DFT results

[DFT (PBE)] ilmenite-type LiNbO3 (R-3), (10-11) surface, 8.7 Å film: electron affinity = 3.67 eV [experiment: LiNbO3 (R3c): electron affinity 1.5 eV]
[r2SCAN meta-GGA] LuThAl6(11-20) surface (#187), 6.3 Å film: avg. NN distance r_NN = 2.803 Å, separation of the film's two opposite outermost atomic planes = 5.968 Å, smallest interatomic separation = 2.714 Å
[PET-OMAD-S (machine-learned potential)] zinc-blende BN(110) surface, 11.5 Å film: surface energy per unit area = 3.03 J m-2
[WC] fcc Ni: D(E) averaged from about 0.2 eV below to about 0.2 eV above E_F = 1.612 states/eV per atom, average v_F = 2.929 10⁵ m/s, spin polarisation of the electronic states near the Fermi level = -78.93 %, largest on-site spin moment = 0.670 μB [experiment: ordered moment 0.6 μB (for Ni, reduced to saturation at 0 K)]
[DFT (PBE)] CaMg2Bi2(0001) surface (#164), 15.2 Å film: electron affinity = 3.32 eV
[DFT (PBEsol)] CuAu-ordered Ga2PAs (P-4m2), neutral Ga-on-As antisite, 32-atom cell, from the pure elements: defect formation enthalpy ΔH_f = 2.19 eV
[PBE+D3(BJ)] Sb3GaSe4Te2 (#8), ultrathin sheet, 2 layers (remark: doubtful): electron affinity = 4.22 eV
[r2SCAN meta-GGA] ZrTa6C7 (C2/m), P substituting for C (site 4 of 4), 1 in 21: D(E) averaged from about 0.4 eV below to about 0.4 eV above E_F = 0.294 states/eV per atom